First-principles data

According to r²SCAN, TiNi6Cd (P4/mmm) has a crystal density of 8.900 g/cm^3, a mean distance to the closest neighbouring atom of 2.522 Å, a unit-cell edge length a of 3.633 Å, a cell length c of 7.245 Å and an avg. NN distance at the Ti site (12 neighbors) of 2.527 Å. According to r²SCAN, Sc3In3AlN7 (R3m) has a me* of 0.51 m₀. According to HSE, ordered AlP0.2Sb0.8 (I-4) (constrained to the Ga5PSb4 lattice) has a calculated direct band gap of 2.129 eV. Experiment gives unstrained HfSiO4 (I41/amd) a volume of 10.73 Å³/atom (diffraction). At the DFT-LDA level, HfSiO4 (I41/amd) (+1% biaxial strain in the (100) plane) shows a cell volume per atom of 10.7 Å³/atom. According to PET-MAD-S 1.6 (machine-learned potential), TaNbZn (P4/nmm) has a formation energy of 0.06 eV/atom. According to r²SCAN, ordered Mg0.5Zn0.5SnAs2 (Pc) (constrained to the MgZnGe2As4 lattice) (remark: without LO-TO splitting) has a maximum zone-center phonon frequency (no LO-TO splitting) of 355 cm^-1. At the GGA-PBEsol level, Mo3CuAl2 (Pm) (constrained to the Ti3CuAl2 lattice) shows a mean distance to the closest neighbouring atom of 2.674 Å and an average first-shell bond length around the Mo site of 2.811 Å. At the PET-MAD-S 1.6 (machine-learned potential) level, Zr3InC (Pm-3m) shows a frequency of the lowest Γ-point optical mode (negative values denote imaginary frequencies) of 128.8 cm^-1.